Simulation summary

WMo2Si6 in Fmmm was studied in SevenNet-0 (machine-learned potential) (remark: without LO-TO splitting), where its ω_max(Γ) equals 356 cm⁻¹.
Within PBEsol, tetragonal SrSe3 in No. 113 is found to have a bulk modulus of 41 GPa.
A Pb_Al center in cubic Mn2CoAl in No. 216 (substituted fraction x = 1/8) was studied in r2SCAN (remark: doubtful: the run may have ended in a false, metastable or unconverged electronic or spin state), where its total spin magnetic moment of the cell equals 65 Bohr magnetons and its largest atomic spin magnetic moment equals 3.690 Bohr magnetons.
tetragonal Ti4Ir2Co4NiPtAl4 in No. 121 was studied in PBEsol, where its formation enthalpy equals -0.76 eV per atom.
Within PBEsol, the (010) surface of monoclinic Mg2Cd3STe4 in No. 8 (9.0 Å thick) is found to have an ionization energy of 5.60 eV.
MgCuSTe in Cc was studied in HSE06 (remark: doubtful: it includes the strain energy of another functional's geometry), where its energy relative to the composition-weighted average of Cu2STe and Mg2STe in their I-42d forms equals 41.12 meV atom⁻¹.
A neutral Cs_i center in cubic CsVN2 in No. 227 (vs. pure elements, 32 atoms/cell) was studied in r2SCAN+rVV10, where its formation energy equals 5.72 eV.
A Zn_Al center in hexagonal ZrAgAl in No. 194 (substituted fraction x = 1/12) was studied in r2SCAN, where its mean density of states in a window of roughly ±0.4 eV centred on EF equals 0.682 states/eV per atom.
tetragonal Li2AgAsS4 in No. 121 was studied in MACE-MPA-0+D3(BJ) (machine-learned potential), where its single-crystal elastic constant C44 equals 15.40 GPa, its Poisson's ratio (Hill) equals 0.355, its polycrystalline longitudinal elastic wave velocity vl equals 3.992 km s⁻¹, its isotropic aggregate VS equals 1.891 km s⁻¹ and its θD^el equals 232.8 K.
Within r2SCAN, a neutral Va_P center in triclinic MnVP2O8F2 in No. 2 (vs. pure elements, 28 atoms/cell) (remark: doubtful) is found to have a formation energy of 11.92 eV.
A neutral v_Nb center (next to 1 Nb and 7 Ta) in rhombohedral Ta4Nb3 in No. 166 (28-atom supercell) was studied in HSE06, where its mean density of states in a window of roughly ±0.4 eV centred on EF equals 1.021 states/eV per atom.
Vanadium on the Ta site in A15 Ta3Au (substituted fraction x = 1/24) was studied in MACE-MPA-0 (machine-learned potential), where its substitution energy equals -0.10 eV.
Within MS-PBEl, an In_Si center in tetragonal SrPd2GaSi in No. 129 (substituted fraction x = 1/8) (remark: doubtful: it includes the strain energy of another functional's geometry) is found to have a substitution energy of 0.00 eV.
Within GW (G0W0@r2SCAN), orthorhombic Zn6SSe5 in No. 25 is found to have a theoretical widest band gap in the vicinity of the Fermi level of 2.612 eV and a theoretical E_LUMO − E_HOMO of 2.612 eV.
AgNCO in Cmcm was studied in revTPSS, where its theoretical widest band gap in the vicinity of the Fermi level equals 1.955 eV and its theoretical E_LUMO − E_HOMO equals 1.955 eV. In experiments on it, the optical gap is 4.0 eV (optical).
monoclinic Al4B4N7P in No. 6 was studied in PBEsol, where its formation enthalpy equals -0.84 eV per atom.